Simulation summary

GeNi4O8Ti (F-43m, cubic)
functional: r2SCAN meta-GGA
largest atom-resolved magnetic moment: 1.63 Bohr magnetons
saturation magnetic polarisation Js: 0.00 T
FM stabilisation energy against the most favourable competing order: -4 meV per magnetic atom

Ba2VO4 (P21/c)
functional: r2SCAN+U
remark: the magnetic order is undecided
largest atom-resolved magnetic moment: 0.69 Bohr magnetons
saturation magnetic polarisation Js: 0.00 T
FM stabilisation energy against the most favourable competing order: -0.2 meV per magnetic atom

IrLa4O7 (C2/m, monoclinic)
functional: r2SCAN meta-GGA
remark: the magnetic order is undecided
largest atom-resolved magnetic moment: 0.06 Bohr magnetons
saturation magnetic polarisation Js: 0.01 T
magnitude of the spin polarization at the Fermi level: 12 %
FM stabilisation energy against the most favourable competing order: 2 meV per magnetic atom

CrW7 (Im-3m, cubic)
functional: r2SCAN meta-GGA
largest atom-resolved magnetic moment: 0.75 Bohr magnetons
saturation magnetic polarisation Js: 0.04 T
magnitude of the spin polarization at the Fermi level: 3 %
FM stabilisation energy against the most favourable competing order: 17 meV per magnetic atom

FeW3 (P4/mmm, tetragonal)
functional: r2SCAN meta-GGA
remark: the magnetic order is undecided
largest atom-resolved magnetic moment: 2.71 Bohr magnetons
saturation magnetic polarisation Js: 0.51 T
magnitude of the spin polarization at the Fermi level: 2 %

CoSi2Zr2 (C2/m, monoclinic)
functional: r2SCAN meta-GGA
largest atom-resolved magnetic moment: 0.92 Bohr magnetons
saturation magnetic polarisation Js: 0.00 T
magnitude of the spin polarization at the Fermi level: 0.00 %
FM stabilisation energy against the most favourable competing order: -11 meV per magnetic atom

B2CrO6Y (R-3, rhombohedral)
functional: r2SCAN meta-GGA
remark: the magnetic order is undecided
largest atom-resolved magnetic moment: 2.46 Bohr magnetons
saturation magnetic polarisation Js: 0.00 T
FM stabilisation energy against the most favourable competing order: 0.0 meV per magnetic atom

Co2La2O3Se2 (I4/mmm, tetragonal)
functional: r2SCAN meta-GGA
largest atom-resolved magnetic moment: 2.39 Bohr magnetons
saturation magnetic polarisation Js: 0.00 T
FM stabilisation energy against the most favourable competing order: -36 meV per magnetic atom
experiment: ordered moment 3.29 μB (for Co, neutron powder diffraction)